Benchmark for PaPt3 (P63/mmc)

Lattice constant c
- calculated, r2SCAN meta-GGA: 5.083 Å
- experiment: 4.957 Å (powder, Debye-Scherrer X-ray diffraction)

Lattice constant a
- calculated, r2SCAN meta-GGA: 5.715 Å
- experiment: 5.704 Å (powder, Debye-Scherrer X-ray diffraction)